GW (G₀W₀@LDA) gives CuBC₄N₄ (space group P4̄3m) (-4.5% uniaxial strain along [001], other dimensions held) a calculated direct gap Eg,dir of 5.385 eV.
rVV10 gives H (space group P6₃/mmc) (remark: without LO-TO splitting) an ω_max(Γ) of 4343 cm^-1.
GGA-PBEsol predicts that Ga₂Si₂O₇ (space group C2/m) has a calculated direct gap Eg,dir of 3.662 eV.
r²SCAN+SOC gives TaVGa₂ (space group Amm2) (+1.6% biaxial strain in the (001) plane) a D(E) averaged from about 0.2 eV below to about 0.2 eV above EF of 0.323 states/eV per atom, a ⟨vF⟩ of 3.177 10⁵ m/s, a strain-induced change in total energy of 6.422 meV/atom and an average in-plane stress (σxx + σyy)/2 (tensile > 0) of 4.184 GPa.
BLYP gives CaMg₂Sb₂ (space group P3̄m1) (+1.5% uniaxial strain along [11-20]) a mean atomic volume of 30.2 A^3/atom. In the lab, unstrained CaMg2Sb2 (P-3m1) shows a volume of 28.51 Å³/atom (diffraction).
HSE predicts that Ba2Sr2AsSe2I (space group P2/m) has a mean nearest-neighbour (NN) distance of barium for a coordination number of 6 of 3.311 Å and a mean nearest-neighbour (NN) distance of strontium for a coordination number of 6 of 3.311 Å.
GFN1-xTB (tight binding) gives In₃Al₂P₃As₂ (space group Imm2) (-2% biaxial strain in the (001) plane) a strain-induced change in total energy of 4.180 meV/atom and an average in-plane stress (σxx + σyy)/2 (tensile > 0) of -1.383 GPa.
WC predicts that Zn₄SiGeO₈ (space group F4̄3m) has a harmonic average of the effective mass of holes over crystal directions of 1.162 mₑ.